With r²SCAN, we obtain for FrNa2Cu3P2 (francium sodium copper phosphide) [R-3m] a cell volume per atom of 24 A^3/atom.

Calculations on Ti5MoSe8 (titanium molybdenum selenide) [Pm] (mid pair) with r²SCAN yield an average DOS within approximately ±0.4 eV of the Fermi level of 0.551 states/eV per atom and a pair binding energy (negative = bound) of -0.050 eV.

With PBEsol, we obtain for AlBInSb3 [Imm2] an average DOS within approximately ±0.2 eV of the Fermi level of 0.075 states/eV per atom, a shear modulus (VRH average) of 27.84 GPa, a Hill-averaged Young's modulus of 72.19 GPa, a Poisson's ratio (Voigt–Reuss–Hill average) of 0.296, a calculated Vickers hardness (empirical relation) of 4.204 GPa and a polycrystalline longitudinal sound velocity of 4.233 km s⁻¹.

With PBEsol, we obtain for Ba2LaTaO6 (barium lanthanum tantalum oxide) [C2/m] a shear modulus (VRH average) of 44.53 GPa, a Hill-averaged Young's modulus of 120.1 GPa, a Poisson's ratio (Voigt–Reuss–Hill average) of 0.348, a polycrystalline longitudinal sound velocity of 5.142 km s⁻¹, a transverse wave speed cT in a polycrystalline solid of 2.481 km s⁻¹ and a θD from the mean sound velocity of 330.5 K.

Calculations on a two-dimensional structure of INU [P4/nmm] (N = 2 layers) with r²SCAN+D3(BJ) yield a magnetic moment per atom of 0.7 μ_B/atom.

Calculations on the (100) facet of HfPt8 intermetallic [I4/mmm] (16.8 Å slab) with HSE06 yield a work function Φ of 5.1 eV.

With r²SCAN, we obtain for the (010) surface of MnPt2Zn8 [Immm] (10.5 Å film) (remark: not the ground state) a magnetic moment per atom of 0.4 μ_B/atom.

Calculations on Cr substituting for Cu in Cu2ZnSnS4 [I-42m] (1 in 8) with r²SCAN yield a cell spin magnetic moment of 4.926 μ_B and a maximum atom-resolved spin moment of 3.763 μ_B.

Calculations on the point defect Cl_Se (site 3 of 3) in SbSe [P-3m1] (1/24 substitution) with HSE06+D3(BJ) (remark: doubtful: it includes the strain energy of another functional's geometry) yield an energy of substitution of 0.3 eV.

Calculations on CuAsO4 [I41md] with SevenNet-l3i5+D3(BJ) (machine-learned potential) (remark: without LO-TO splitting) yield a highest optical phonon frequency at Γ of 734 cm-1.

Calculations on the (100) surface of FrLiZnPo2 [I-4m2] (9.1 Å film) with HSE06 yield a mean nearest-neighbor separation of 2.975 Å, a z_max − z_min of the slab's atomic positions of 7.750 Å and a min. internuclear distance of 2.679 Å.

Calculations on IrPd2Zn5 intermetallic [I4/mmm] with r²SCAN yield an average DOS within approximately ±0.2 eV of the Fermi level of 0.252 states/eV per atom.

With HSE06, we obtain for F substituting for Cl (site 1 of 2) in CsK2InCl6 [R3] (1 in 18) an average nearest-neighbor distance at the doped site of 2.096 Å and a change in average atomic volume of -0.741 %.

Calculations on ZrIrAs [P-6m2] with r²SCAN yield a unit cell dimension a of 4.337 Å, a unit cell dimension c of 3.084 Å, a density ρ of 11.85 g/cc, a mean nearest-neighbor separation of 2.649 Å and a min. internuclear distance of 2.504 Å.

With r²SCAN, we obtain for a neutral Cu vacancy in K2CuIrH6 [P-3m1] (60-atom cell, from the pure elements) (remark: doubtful: the cell's symmetry or starting geometry may have kept it from a lower structure) a formation energy E_f of 1.0 eV.

Calculations on the point defect Al_As in a sheet of AsSnTe3 (1/7 substitution) with LDA yield a work function Φ of 5.1 eV.

Calculations on BaMgAu2Al2 intermetallic [P-3m1] with mBEEF (remark: doubtful: it includes the strain energy of another functional's geometry) yield a formation energy from the elements of -0.7 eV per atom.

With PBEsol, we obtain for In substituting for Ru in RuCoNi2Al4 [P4/mmm] (1 in 4) an energy of substitution of 3.3 eV.

With HSEsol, we obtain for the (11-20) facet of CdS (cadmium sulfide) [R3m] (6.2 Å slab) an electron affinity of 3.8 eV. In experiments on CdS (P63mc), the electron affinity is 4.5 eV (approximate value).

With vdW-DF3-opt2, we obtain for the point defect V_Si^{0} (next to 1 Ge and 3 Si) in GeSi2Sn [Ama2] (32-atom supercell, referenced to the pure elements) (remark: doubtful: it includes the strain energy of another functional's geometry) a formation energy E_f of -0.5 eV.

With HSE06, we obtain for TiTaNi2Si2 (titanium tantalum nickel silicide) [Amm2] (remark: doubtful: it includes the strain energy of another functional's geometry) a formation energy from the elements of -0.4 eV per atom.

Calculations on the (110) facet of TaPd intermetallic [P4/mmm] (5.9 Å slab) with MACE-MPA-0 (machine-learned potential) yield a surface energy of 2.4 J m⁻².

With PBEsol, we obtain for AlIn2N2Sb [Cm] an average DOS within approximately ±0.4 eV of the Fermi level of 0.188 states/eV per atom.

With SevenNet-0 (machine-learned potential), we obtain for C4K3O4Rb [Amm2] a maximum zone-centre phonon frequency ω_max of the modelled cell of 2253 cm-1.

With HSE06, we obtain for the point defect La_Ti^{0} (site 1 of 3) in LiLa4Ti3O12 (lithium lanthanum titanium oxide) [P-1] (supercell of 40 atoms) a cell spin magnetic moment of 1 μ_B and a maximum atom-resolved spin moment of 0.485 μ_B.

With HSE06, we obtain for AsLa6P2Te3 [P-1] an average DOS within approximately ±0.4 eV of the Fermi level of 0.340 states/eV per atom.

Calculations on β-AgMgSb [P4/nmm] with MACE-MPA-0 (machine-learned potential) yield a cell volume per atom of 22 A^3/atom. Measurements on AgMgSb (I-4c2) find a volume of 22.27 Å³/atom (diffraction).

Calculations on CoPd2CuO [P4/mmm] with PBEsol+SOC yield a magnetic moment per atom of 0.3 μ_B/atom.

Calculations on the (100) facet of PbCd4Te5 (lead cadmium telluride) [Imm2] (6.9 Å slab) with LDA yield an ionisation energy of 5.2 eV.

Calculations on the point defect Li_Cu in YScAgCu intermetallic [P4mm] (1/8 substitution) with PBEsol yield an average DOS within approximately ±0.4 eV of the Fermi level of 0.870 states/eV per atom.

With SevenNet-l3i5 (machine-learned potential), we obtain for the (010) facet of Ir2Al8Ge (iridium aluminum germanide) [C2/m] (21.4 Å slab) a surface energy of 1.2 J m⁻².

Calculations on the (10-10) facet of Sc6RuGa2 intermetallic [P-62m] (19.8 Å slab) with LDA yield an average DOS within approximately ±0.2 eV of the Fermi level of 1.323 states/eV per atom.